K2Sn2AsSb in P3m1, +2% uniaxial strain along [1-100] / PW91 (remark: doubtful: the gap is so narrow that the bands may be inverted) / hole mass (harmonic mean over directions) 0.336 m_e
NiSi in Pmmn, No. 59, uniaxial strain ∥ [100]: -2.25% / DFT-r2SCAN / lattice constant a 2.883 Å / lattice constant b 3.328 Å / lattice constant c 4.683 Å / density 6.415 g/cm³ / mean distance to the nearest neighbour 2.341 Å / shortest distance from Si to its first shell of neighbours 2.341 Å; vs measured: NiSi (Pmmn): a = 3.027 Å (powder XRD, on the paper's own axes); unstrained NiSi (orthorhombic, Pnma): density = 5.92 g/cm³ (theoretical density)
Fe2CoMn in P4/mmm / MACE-MPA-0 (machine-learned potential) (remark: without LO-TO splitting) / highest zone-center phonon 222 cm⁻¹
Ag2O4PbPd in I-4m2, No. 119 / LAK / density of states within about 0.2 eV of the Fermi level 0.369 states/eV per atom